Computed values

crystal & symmetry & case & observed & theory & remark & volume per atom [A^3/atom] \\
\hline
L12 Pt3Sn & Pm-3m & - & volume 16.00 Å³/atom (diffraction) & r2SCAN+SOC & - & 16.3 \\
monoclinic rubidium silver gold sulfide (RbAg2AuS2) & C2/m & -1.6% biaxial strain parallel to (010) & - & optB88-vdW & doubtful: it relaxed to a cell whose proportions differ from the given one's by over 8% & 27.0 \\
Fr2RbH3 & I4/mmm & -1% biaxial strain in the (100) plane & - & SG4 & - & 30.2 \\
wurtzite ZnTe & P63mc & +2% biaxial strain in the (11-20) plane & unstrained ZnTe (P63mc): volume 27.59 Å³/atom (diffraction) & GGA-PBEsol & - & 28.6 \\
Cd2GeO4 & C2/m & - & Cd2GeO4 (Pnma): volume 13.54 Å³/atom (diffraction) & GGA-PBEsol & - & 11.7 \\
Co2PtNi & I4/mmm & -3% biaxial strain in the (100) plane & - & EAM (force field) & - & 11.5 \\
Cd2HfSnO6 & R3 & - & - & GGA-PBEsol & - & 12.5 \\
hexagonal ZrCuSn intermetallic & P6_3/mmc & - & - & r²SCAN & - & 18.6 \\
TaTiGe & I4/mmm & - & - & MS-PBEl & - & 16.2 \\
rhombohedral ordered BaSe0.5Te0.5 & R-3m & - & - & PET-OMAD-S (machine-learned potential) & - & 38.4 \\
BaPdZn2 & R-3m & +1.2% biaxial strain in the (0001) plane & - & GGA-PBEsol & - & 23.7 \\
rhombohedral BAl6P6As & R3m & - & - & r²SCAN & - & 19.7 \\
akimotoite (MgSiO3) & R-3 & - & volume 8.75 Å³/atom (diffraction) & MACE-MPA-0 (machine-learned potential) & - & 9.0 \\
K2YBiS4 & P2/m & - & - & HISS+SOC & - & 26.4 \\
tetragonal LaYCuZn intermetallic & P4mm & - & - & N12 & - & 23.0 \\
orthorhombic Pt4AgTiCu4 intermetallic & Pmmm & - & - & optB88-vdW & - & 14.6 \\
WNb2Mo3 & Cmmm & - & - & HSE & - & 16.2 \\
rhombohedral ordered Ge0.5Si3.5C & R3m & -1% biaxial strain parallel to (0001) & - & HSE & - & 16.0 \\
LiFeF6 & R-3 & - & - & HSE & - & 12.3 \\
orthorhombic AlBAsSb & Pmm2 & -0.5% biaxial strain parallel to (001) & - & r²SCAN & - & 20.7 \\
Zr5Zn & P-62m & - & - & GGA-PBEsol & - & 20.9 \\
B2 NiMn & - & under uniaxial strain of +4.5% in the [111] direction & unstrained NiMn (Pm-3m): volume 13.23 Å³/atom (diffraction) & MEAM (force field) & - & 11.9 \\
WAl & P4/mmm & - & - & rMS-RPBEl & - & 15.3 \\
tetragonal Rb2CaMgBi2 intermetallic & P-4m2 & - & - & AM05+SOC & - & 39.3 \\
CuPt-ordered Ga0.5Al0.5As & R3m & at 1 GPa & - & r²SCAN & - & 22.5 \\
tetragonal WRhCu2 intermetallic & P4/mmm & - & - & LDA & - & 12.8 \\
tetragonal LiVPd2 intermetallic & P4/mmm & - & - & PET-OMAD-S (machine-learned potential) & - & 13.4 \\
tetragonal Pb2ClF5 & I4mm & - & - & GGA-PBEsol & - & 24.3 \\
trigonal MgYAu2Cd2 intermetallic & P-3m1 & +0.5% biaxial strain parallel to (0001) & - & GGA-PBEsol & - & 20.7 \\
orthorhombic ordered Mg0.75Hg0.25O & Imm2 & - & - & GGA-PBEsol & - & 12.6 \\
trigonal Mg2Hg2SSe3 & P3m1 & - & - & r²SCAN & - & 27.0 \\
tetragonal gadolinium tin nitride (GdSnN) & P4/nmm & - & - & MACE-MPA-0 (machine-learned potential) & - & 22.3 \\